Ca₂F₃Cl (R3m), at p = 6 GPa
functional: PBE
volume: 15.8 Å³ per atom

SrHfNi₄Si₄ (C2/m)
functional: MACE-MPA-0 (machine-learned potential)
volume: 15.0 Å³ per atom

antifluorite Mg2Ge (Fm-3m)
functional: PBEsol
volume: 21.5 Å³ per atom

AlTiO₃ (Pm3̄m), at p = 4 GPa
functional: LDA
volume: 10.7 Å³ per atom

AlSb₂PTe₅ (P3̄m1), ordering with P3̄m1 symmetry, 33% of pairs unlike
functional: rev-vdW-DF2
volume: 28.8 Å³ per atom

LiMg₂Ge (Fm3̄m)
functional: MACE-MPA-0 (machine-learned potential)
volume: 18.5 Å³ per atom

SnC₅ (P3m1)
functional: PBEsol
volume: 8.6 Å³ per atom

body-centered tetragonal Sn (I4/mmm), initial structure: I4/mmm
functional: PBE
volume: 27.9 Å³ per atom
lab value: volume 29.51 Å³/atom (diffraction)

TaNbN₂ (Pmm2)
functional: PBEsol
volume: 10.6 Å³ per atom

Sb₂S₃ (C2/m)
functional: PBE+D3(BJ)
volume: 23.8 Å³ per atom
lab value: Sb2S3 (Pnma): volume 24.22 Å³/atom (128 K, diffraction)

NaCl-type SnTe, under uniaxial strain of +1.6% in the [110] direction
functional: PBEsol
volume: 31.3 Å³ per atom
lab value: unstrained SnTe (Fm-3m): volume 31.45 Å³/atom (diffraction)

cubic HfO2 (Fm-3m)
functional: SCAN
volume: 10.7 Å³ per atom
lab value: volume 11.15 Å³/atom (diffraction)

hexagonal LiO
functional: r2SCAN
volume: 8.2 Å³ per atom
lab value: volume 8.47 Å³/atom (diffraction)

Ge₂CO₂ (I4̄m2)
functional: PBE+D3(BJ)
volume: 12.2 Å³ per atom

zinc blende CdS (F4̄3m)
functional: Stillinger-Weber (force field)
volume: 24.8 Å³ per atom
lab value: volume 24.81 Å³/atom (diffraction)

Pt₃Hg (Pm3̄m), +0.8% (111) biaxial strain
functional: r2SCAN
volume: 16.6 Å³ per atom

GaAlP₂ (P3m1)
functional: PET-MAD-S 1.6 (machine-learned potential)
volume: 20.4 Å³ per atom

NaBiS₂ (I4₁/amd), +1% (001) biaxial strain
functional: PBEsol
volume: 23.3 Å³ per atom

SnSi5C4Ge2 (P3m1), -2.4% uniaxial strain along [1-100]
functional: GFN1-xTB (tight binding)
volume: 14.8 Å³ per atom

Pb₃ZnTe₄ (R3̄m)
functional: GFN1-xTB (tight binding)
volume: 28.7 Å³ per atom

TaNb₄P₅ (P6̄m2), -2% (0001) biaxial strain
functional: PBEsol
volume: 15.2 Å³ per atom

cubic SrTiO3 (Pm-3m), +2.4% biaxial strain in the (110) plane
functional: RPBE
volume: 12.9 Å³ per atom
lab value: unstrained SrTiO3 (Pm-3m): volume 11.91 Å³/atom (diffraction)

MgIr₂Al (Fm3̄m)
functional: PW91
volume: 14.3 Å³ per atom

Cr₂WMoN₄ (P3m1), +2.4% (0001) biaxial strain
functional: LDA
volume: 9.1 Å³ per atom

Mo2S3Te (P3m1), +4.5% uniaxial strain along [0001]
functional: PET-OMAD-S+D3(BJ) (machine-learned potential)
volume: 18.4 Å³ per atom

Pt2Mo-type VNi2 (Immm), -1% biaxial strain in the (100) plane
functional: r2SCAN
volume: 11.0 Å³ per atom
lab value: unstrained VNi2 (Immm): volume 11.57 Å³/atom (diffraction)

K₂Ag₈Te₃Se₃ (Pmm2)
functional: MACE-MPA-0 (machine-learned potential)
volume: 26.7 Å³ per atom

Ga₅InP₄As₂ (Cm)
functional: PBEsol
volume: 21.7 Å³ per atom

BaLaPd₄As₄ (C2/m)
functional: PBEsol
volume: 19.7 Å³ per atom

CaMgAsI (Pmm2)
functional: MS2
volume: 36.6 Å³ per atom

Pu2C3-type Lu₂C₃
functional: PBEsol
volume: 12.3 Å³ per atom

CdZnTe₂ (P3m1)
functional: MACE-MPA-0+D3(BJ) (machine-learned potential)
volume: 31.8 Å³ per atom